Calculated properties

formula & space group & system & method & remark & result & experimental value \\
\hline
Sc-Co-Sn compound ScCoSn & P$\bar{6}$2m & - & DFT-r2SCAN & - & ΔH$_{f}$ -0.43 eV atom⁻¹ & - \\
neighborite (sodium magnesium fluoride) & - & (010) surface plane & DFT-r2SCAN & - & surface energy per unit area 0.67 J/m^2 & - \\
double perovskite Ba$_{2}$ScTaO$_{6}$ & Fm$\bar{3}$m & - & DFT-r2SCAN & - & calculated density 7.09 g cm⁻³; E$_{compound}$ − E$_{competing}$ phases -103 meV atom⁻¹; E$_{coh}$ per atom 6.81 eV atom⁻¹ & - \\
CuB₃S₄ & C2/m & temperature: 300 & Boltzmann equation in PET-MAD, on a structure that the potential relaxed and DFT didn't & - & κ$_{C}$/(κ$_{P}$ + κ$_{C}$) at 300 K (phonon BTE, ML potential) 11.59 %; MLIP-BTE ratio of four-phonon to total scattering for heat-conducting modes at T = 300 K 11.5 %; thermal-conductivity-weighted median phonon mean free path at 300 K from the BTE with a machine-learning interatomic potential 5.7 nm; κ$_{L}$ along a at 300 K (MLIP, BTE) 1.74 W/(m·K); κ$_{ph}$,b (300 K, MLIP + BTE) 5.44 W/(m·K); lattice contribution to the c-axis thermal conductivity at 300 K from Boltzmann transport theory with a machine learning potential (MLP) 2.28 W/(m·K) & - \\
BeIn$_{2}$SnAs$_{2}$P$_{2}$ & Fmm2 & - & DFT-HSE06 & - & calculated minimum direct band gap 1.19 eV & - \\
ordered Mg$_{3}$As$_{1.5}$P$_{0.5}$ & P$\bar{3}$m1 & - & r2SCAN+rVV10 & - & average volume per atom 20.6 A^3/atom & - \\
beta′-molybdenum(VI) oxide & - & - & r2SCAN+U & - & average volume per atom 13.4 A^3/atom & volume 13.18 Å³/atom (diffraction) \\
TlCuHfS$_{3}$ (thallium copper hafnium sulfide) & Cmcm & temperature: 900, bands: hse06, carriers: holes, doping: 19 & AMSET without the carriers' screening of phonons (r2SCAN's bands fitted to HSE06's, with spin-orbit coupling) & - & thermoelectric power from AMSET for 10¹⁹ holes/cm³ at 900 K 476 μV/K; AMSET power factor S²σ at optimal hole doping at 900 K 7.0 μW/(cm K²); (S²σ)_max for hole doping along the highest-PF axis (AMSET, T = 900 K) 9.8 μW/(cm K²); AMSET peak σS² along the most favorable axis divided by σS² along the least favorable axis at equal p-type doping and 900 K 3.5; dimensionless figure of merit at 900 K, optimized over hole concentration, for an assumed phonon thermal conductivity 0.42 & - \\
SrAlH$_{5}$ (strontium aluminum hydride) & P2$_{1}$2$_{1}$2$_{1}$ & - & r2SCAN+rVV10 & - & calculated density 2.74 g cm⁻³; E$_{compound}$ − E$_{competing}$ phases -32 meV atom⁻¹; E$_{coh}$ per atom 2.91 eV atom⁻¹ & - \\
VS$_{3}$ (vanadium sulfide) & P2$_{1}$/m & - & r2SCAN+rVV10 & - & compression modulus 43 GPa & - \\
germanium(II) oxide & P2$_{1}$2$_{1}$2$_{1}$ & - & phonons at Γ and the response to a field (r2SCAN) & - & static dielectric constant used in AMSET 13.5; polar phonon effective energy ħω_eff 65 meV & - \\
L21 AgAuZn$_{2}$ & - & start: PBEsol & G0W0@PBEsol & - & τ$_{e}$ at 2 eV (G₀W₀, PBEsol starting point) 23.0 fs; electron IMFP at 2 eV from PBEsol-based G0W0 23.0 nm; G0W0/PBEsol hot-hole lifetime at 2 eV 13.9 fs; hot-hole inelastic scattering length at 2 eV by G0W0 starting from PBEsol 13.9 nm; electron IMFP at 5 eV from PBEsol-based G0W0 5.2 nm & - \\
RaHfO3 & Pm-3m & - & DFT-r2SCAN & - & net magnetic moment μ 0.00 μ_B/atom & - \\
Ge19S22 & Amm2 & - & DFT-HSE06 & - & calculated band gap E$_{g}$ 1.41 eV & - \\
Hf$_{3}$Be$_{2}$C$_{4}$ (hafnium beryllium carbide) & Pnnm & - & DFT-r2SCAN & - & net magnetic moment μ 0.00 μ_B/atom & - \\
KMgHF$_{2}$ & Pmma & - & G0W0 with the Bethe-Salpeter equation (from r2SCAN) & - & calculated E$_{g}$^opt (G0W0+BSE) 7.31 eV; lowest direct exciton energy (G0W0+BSE) 7.31 eV; calculated electron–hole binding energy counted in the optical gap E$_{opt}$ 1.17 eV & - \\
Sc$_{3}$BeB$_{5}$ (scandium beryllium boride) & P$\bar{6}$2m & spin-orbit: if heavy & DFT-r2SCAN & - & r2SCAN electron-phonon resistivity at 300 K in the lowest-resistivity direction, including any SOC correction 12.63 micro-ohm cm; ratio of worst-direction to best-direction resistivity in r2SCAN, after any SOC correction 1.15; Ziman resistivity ρ$_{e}$-ph at T = 77 K (r²SCAN plus SOC correction, if any) 0.47 micro-ohm cm; relative temperature coefficient of the electron-phonon resistivity, d(ln ρ)/dT, at 300 K 0.534 % per K; electron Drude lifetime τ$_{D}$ at T = 300 K from r2SCAN, with spin–orbit correction if any 16.6 fs; unscreened free-carrier plasma energy (r2SCAN meta-GGA, any SOC correction included) 4.61 eV & - \\
Rb-Na-Hg compound Rb$_{3}$Na$_{2}$Hg$_{9}$ & Immm & - & Eliashberg theory (on r2SCAN's linear response, with PBEsol's spin-orbit correction) & - & electron–phonon coupling constant times mean square phonon energy (r2SCAN, including any spin–orbit correction) 18 meV²; logarithmic average phonon frequency ω$_{log}$ in r2SCAN, including any spin-orbit correction 4.0 meV & - \\
Ca$_{4}$SbBr$_{5}$ & P2/m & - & strained cells' stresses (r2SCAN+rVV10) & - & input longitudinal modulus for the AMSET calculation 33 GPa & - \\
MgCo$_{6}$Ge$_{2}$Si$_{4}$ & P6/mmm & - & DFT-PBEsol & - & net magnetic moment μ 0.00 μ_B/atom & - \\
KVWO6 & Cc & - & a learned potential, harmonic, on a structure that the potential relaxed and DFT didn't & - & minimum optical mode frequency at Γ from a machine-learning force field (MLFF, imaginary modes negative) 57 1/cm; maximum phonon frequency at Γ from a machine-learned interatomic potential (no NAC) 981 1/cm; MLIP-predicted frequency of the softest cell-doubling mode (negative for an unstable mode) 25 1/cm; most negative phonon frequency (MLIP, 0 if no imaginary modes) 0 1/cm; maximum phonon frequency (machine-learning potential) 1013 1/cm; MLIP-predicted mean phonon wavenumber 375 1/cm & - \\
SrHg$_{3}$Ti$_{4}$O$_{12}$ (strontium mercury titanium oxide) & Im$\bar{3}$ & - & the Wannier-Mott model (on r2SCAN's masses and permittivity) & by the Wannier-Mott model & calculated electron–hole binding energy counted in the optical gap E$_{opt}$ 0.11 eV & - \\
Sc-Cu-Al compound ScCuAl$_{4}$ & P4/mmm & - & DFT-r2SCAN & - & average volume per atom 15.7 A^3/atom & - \\
Sc$_{2}$TiO$_{5}$ (scandium titanium oxide) & Cm & temperature: 300 & Boltzmann equation in r2SCAN & - & orientationally averaged κ$_{lat}$ at 300 K from r2SCAN 8.1 W/(m·K); r2SCAN BTE phonon thermal conductivity κ$_{ph}$ in the direction of poorest heat conduction at 300 K 5.86 W/(m·K); κ$_{L}$,max/κ$_{L}$,min at 300 K (r2SCAN, BTE) 1.71; r2SCAN BTE mode-averaged phonon linewidth normalized by frequency at 300 K 2.36 %; wave-like tunneling fraction of the lattice thermal conductivity at 300 K from the Boltzmann transport equation with r2SCAN 5.18 % & - \\